Simulation summary

TcLi2I6 (R-3) | r2SCAN+rVV10 | V/N: 32.5 Å3/atom
Ti24CN15 (R3), no spin | r²SCAN | V/N: 11.2 Å3/atom
CoMoB2 (Pnma), no spin | r²SCAN | V/N: 9.0 Å3/atom
PtGe2 (Fm-3m) | r²SCAN | V/N: 18.1 Å3/atom; vs measured: PtGe2 (Pnnm): volume 17.39 Å³/atom (diffraction)
ScP3O9 (P-1) | r²SCAN | V/N: 15.1 Å3/atom; vs measured: ScP3O9 (I-43d): volume 14.33 Å³/atom (diffraction)
hatchite (PbAgTlAs2S5) | r2SCAN+rVV10 | V/N: 23.8 Å3/atom
Co3Ca2O8 (C2/m), no spin | r²SCAN | V/N: 11.0 Å3/atom
BiSr2 (I4/mmm) | r²SCAN | V/N: 39.5 Å3/atom; vs measured: volume 36.98 Å³/atom (diffraction)
Sn8Be8Ag16OTe32 (Cm), no spin | r2SCAN+rVV10 | V/N: 29.4 Å3/atom
MnY2SbO7 (C2/m) | r²SCAN | V/N: 12.2 Å3/atom
Sn4MgBi8Ca3O24 (R3), no spin | HSE06 | V/N: 14.7 Å3/atom
SbTe2Se6 (C2/m) | r2SCAN+rVV10 | V/N: 27.4 Å3/atom